formula	symmetry	theory	result	measured
Al3C3Zr	R3m	r²SCAN	net magnetic moment 0.00 μB per atom	-
GdO4Pa	I41/amd	r²SCAN	net magnetic moment 0.00 μB per atom	-
CsMn2OSb	I4mm	r2SCAN+rVV10	volume 23.3 Å³ per atom	-
Cu3Li3O8V2	P1	r²SCAN	electronic permittivity by r2SCAN 6.37	-
BaFPRu	P4/nmm	GGA-PBE	density 6.04 g/cm³; energy above competing phases 23 meV/atom; cohesive energy 5.36 eV/atom; states at Fermi level 0.24 per eV per atom	-
LiLuO2	Cm	r²SCAN	density 7.54 g/cm³; energy above competing phases 8 meV/atom; cohesive energy 6.07 eV/atom	-
mercury dibromide	Pnma	HSE06	theoretical band gap 3.11 eV	HgBr2 (Cmc21): band gap = 3.3 eV
LuO8Rb5	I222	r²SCAN	density 3.97 g/cm³; energy above competing phases 121 meV/atom; cohesive energy 3.64 eV/atom	-
U3NiRu2Al3	P-62m	the free ion's multiplets	free f ion's effective moment at 300 K 3.7 μB	-
O2PtRb2	Immm	r²SCAN	shear modulus 27 GPa; Young's modulus 70 GPa	-
PbBi2S4	Pnma	r2SCAN+rVV10	net magnetic moment 0.00 μB per atom	-
K2O6RuSb	R-3	r²SCAN	largest atomic moment 1.37 μB; magnetisation 0.00 T; lead of parallel spins over the best other order -257 meV per magnetic atom	-
argentic fluoride	Pna21	r²SCAN	largest altermagnetic splitting 0.16 eV; mean altermagnetic splitting 0.014 eV; lead of the best altermagnetic order over the best other 10.2 meV per magnetic atom	-
Co2I2O5Sr3	C2/m	HSE06	theoretical band gap 1.57 eV	-
As4InK2Zn3	Cm	r2SCAN+rVV10	density 4.71 g/cm³; energy above competing phases 22 meV/atom; cohesive energy 2.63 eV/atom; states at Fermi level 0.20 per eV per atom	-
AlCl4Hg3	P-1	r2SCAN+D4	formation energy -1.10 eV per atom	-